Simulation summary

compound, space group, case, method, result, lab value
CsCl-type AlPt, -, -, PBE, density 12.52 g cm⁻³; average nearest-neighbour interatomic distance 2.675 Å; a-axis length 3.088 Å; ⟨d⟩ from the Pt site to its 8 NNs 2.675 Å, AlPt (P213): density = 12.8 g/cm³ (X-ray)
TiNbC, No. 160, -, PBEsol, density 6.341 g cm⁻³; average nearest-neighbour interatomic distance 2.120 Å; a-axis length 3.093 Å; cell length c 14.48 Å; ⟨d⟩ from the Nb site to its 3 NNs 2.164 Å, -
NiSi2, Fm-3m, -2.25% uniaxial strain along [110], PBE, density 4.761 g cm⁻³; average nearest-neighbour interatomic distance 2.346 Å; smallest first-neighbour distance of silicon 2.346 Å; d_max from Si to its first coordination shell 2.359 Å; average Poisson strain 0.817 %, unstrained NiSi2 (Fm-3m): density = 4.83 g/cm³
TiNbMoN3, Imm2, -, PBE, density 7.562 g cm⁻³; average nearest-neighbour interatomic distance 2.120 Å; a-axis length 3.021 Å; b 4.324 Å; cell length c 9.371 Å; ⟨d⟩ from the Mo site to its 6 NNs 2.204 Å, -
LaYLu2O6, P4/mmm, -, PBEsol, density 7.697 g cm⁻³; average nearest-neighbour interatomic distance 2.253 Å; a-axis length 4.173 Å; cell length c 8.345 Å; ⟨d⟩ from the Lu site to its 6 NNs 2.087 Å, -
HfZr3Si4, No. 6, -, PBE, density 6.659 g cm⁻³; average nearest-neighbour interatomic distance 2.606 Å; a-axis length 5.303 Å; b 3.800 Å; cell length c 6.985 Å; β angle of the conventional unit cell 90.08 deg, -
Au, No. 139, -, LDA, density 19.55 g cm⁻³; average nearest-neighbour interatomic distance 2.804 Å; a-axis length 3.389 Å; cell length c 2.914 Å; ⟨d⟩ from the Au site to its 14 NNs 2.987 Å, Au (Fm-3m): density = 19.3 g/cm³ (pure)
BiNbP2I2, No. 10, -, PBE+D3(BJ), density 6.243 g cm⁻³; average nearest-neighbour interatomic distance 2.636 Å; a-axis length 6.176 Å; b 3.780 Å; cell length c 7.121 Å; β angle of the conventional unit cell 98.83 deg, -
KBiCrO3, No. 44, -, PBEsol, density 6.569 g cm⁻³; average nearest-neighbour interatomic distance 2.046 Å; a-axis length 3.688 Å; b 3.848 Å; cell length c 12.40 Å; ⟨d⟩ from the Bi site to its 7 NNs 2.621 Å, -
antifluorite Rb2S, No. 225, -, PBE, density 2.801 g cm⁻³; average nearest-neighbour interatomic distance 3.393 Å; a-axis length 7.837 Å; ⟨d⟩ from the Rb site to its 4 NNs 3.393 Å, "density = 2.912 g/cm³ (C1), a = 7.65 Å (antifluorite)"
TaNb2Co3, No. 123, ferromagnetic (100) planes stacked antiferromagnetically, PBEsol, density 11.05 g cm⁻³; average nearest-neighbour interatomic distance 2.641 Å, -
PbTi2ZrO6, No. 155, -, PBE, density 6.709 g cm⁻³; average nearest-neighbour interatomic distance 2.049 Å; a-axis length 5.618 Å; cell length c 13.31 Å; ⟨d⟩ from the Zr site to its 3 NNs 2.053 Å, -
CeOTe, F-43m, -, LDA, density 6.640 g cm⁻³; average nearest-neighbour interatomic distance 2.846 Å; a-axis length 6.572 Å; ⟨d⟩ from the Te site to its 4 NNs 2.846 Å, -
Ni2Ga2N, No. 123, -, PBEsol, density 7.393 g cm⁻³; average nearest-neighbour interatomic distance 2.090 Å; a-axis length 4.101 Å; cell length c 3.617 Å; ⟨d⟩ from the Ga site to its 2 NNs 2.050 Å, -
Mg5S2Se2Te, No. 160, -, PBE, density 2.937 g cm⁻³; average nearest-neighbour interatomic distance 2.541 Å; a-axis length 4.220 Å; cell length c 51.83 Å; ⟨d⟩ from the Mg site to its 4 NNs 2.591 Å, -
η-AuSn4, Ccce, -, PBE, density 8.464 g cm⁻³; average nearest-neighbour interatomic distance 2.914 Å; a-axis length 6.611 Å; b 11.97 Å; cell length c 6.659 Å; ⟨d⟩ from the Au site to its 8 NNs 2.924 Å, "a = 6.547, b = 11.757, c = 6.496 Å (X-ray diffraction, on the paper's own axes); AuSn4 (η, PtSn4 type, Aea2): density = 9.2 g/cm³"
Li3Pb, Fm-3m, -, PBEsol, density 5.247 g cm⁻³; average nearest-neighbour interatomic distance 2.862 Å; a-axis length 6.609 Å; ⟨d⟩ from the Pb site to its 8 NNs 2.862 Å, "density = 5.06 g/cm³ (β-Li3Bi type, X-ray density, X-ray diffraction), a = 6.687 Å (295 K, X-ray diffraction)"
B1 NdS, -, -, PBE, density 6.056 g cm⁻³; average nearest-neighbour interatomic distance 2.891 Å; a-axis length 5.782 Å; ⟨d⟩ from the S site to its 6 NNs 2.891 Å, "density = 6.36 g/cm³ (cubic), a = 5.69 Å"
B2 CoFe, No. 221, -1.2% isotropic strain within the (001) plane, PBEsol, density 8.777 g cm⁻³; average nearest-neighbour interatomic distance 2.416 Å; smallest first-neighbour distance of iron 2.416 Å; d_max from Fe to its first coordination shell 2.416 Å; out-of-plane strain ε⊥ for the (001) orientation 1.442 %, "unstrained CoFe (wairauite, Pm-3m): density = 8.2 g/cm³"
Ti2SnO6, No. 21, -, PBEsol, density 2.748 g cm⁻³; average nearest-neighbour interatomic distance 1.816 Å; a-axis length 5.736 Å; b 10.24 Å; cell length c 6.388 Å; ⟨d⟩ from the Ti site to its 4 NNs 1.802 Å, -
Li2CuIn, No. 225, -, PBEsol, density 5.375 g cm⁻³; average nearest-neighbour interatomic distance 2.682 Å; a-axis length 6.194 Å; ⟨d⟩ from the Cu site to its 8 NNs 2.682 Å, -
InGaO3, No. 62, -, PBE, density 7.004 g cm⁻³; average nearest-neighbour interatomic distance 2.043 Å; a-axis length 5.412 Å; b 7.823 Å; cell length c 5.209 Å; ⟨d⟩ from the In site to its 6 NNs 2.259 Å, -
InScAl2N4, No. 6, -, PBE, density 4.400 g cm⁻³; average nearest-neighbour interatomic distance 1.958 Å; a-axis length 5.202 Å; b 3.313 Å; cell length c 5.906 Å; β angle of the conventional unit cell 90.16 deg, -
PbBi2S2Te2, I-4m2, -, PBE, density 7.116 g cm⁻³; average nearest-neighbour interatomic distance 2.953 Å; a-axis length 6.189 Å; cell length c 11.51 Å; ⟨d⟩ from the Pb site to its 6 NNs 3.055 Å, "PbBi2S2Te2 (aleksite, P-3m1): density = 7.59 g/cm³ (calculated from X-ray cell)"
GdGa2AlO6, No. 8, P = 3 GPa, PBE, density 5.630 g cm⁻³; average nearest-neighbour interatomic distance 1.887 Å; ⟨d⟩ from the Gd site to its 6 NNs 2.305 Å, -
Sc2YLuO6, Pm, -, PBE, density 5.525 g cm⁻³; b 3.532 Å; β angle of the conventional unit cell 108.1 deg; ⟨d⟩ from the Sc site to its 7 NNs 2.485 Å, -
Li2Mg2CS, P4mm, -, PBEsol, density 1.878 g cm⁻³; average nearest-neighbour interatomic distance 2.193 Å; a-axis length 3.991 Å; cell length c 5.918 Å; average Li-site bond length (first coordination sphere) 2.848 Å, -
PbSnO2Te, I4mm, -, PBEsol, density 8.363 g cm⁻³; average nearest-neighbour interatomic distance 2.425 Å; a-axis length 3.785 Å; cell length c 13.46 Å; ⟨d⟩ from the Te site to its 12 NNs 3.447 Å, -
Zr2HfSiO8, No. 82, -, PBE, density 6.579 g cm⁻³; average nearest-neighbour interatomic distance 1.899 Å; a-axis length 4.987 Å; cell length c 10.50 Å; ⟨d⟩ from the Hf site to its 4 NNs 2.045 Å, -
La2NiCdSb4, No. 115, -, PBE, density 7.404 g cm⁻³; average nearest-neighbour interatomic distance 3.010 Å; a-axis length 4.401 Å; cell length c 10.84 Å; ⟨d⟩ from the Cd site to its 4 NNs 2.823 Å, -
K2TaBiS6, P4/mmm, -, LDA, density 4.384 g cm⁻³; average nearest-neighbour interatomic distance 2.649 Å; a-axis length 4.976 Å; cell length c 10.11 Å; ⟨d⟩ from the Bi site to its 6 NNs 2.565 Å, -
B3N2As, No. 8, -, rev-vdW-DF2, density 3.552 g cm⁻³; average nearest-neighbour interatomic distance 1.567 Å; a-axis length 4.712 Å; b 8.284 Å; cell length c 3.448 Å; β angle of the conventional unit cell 109.9 deg, -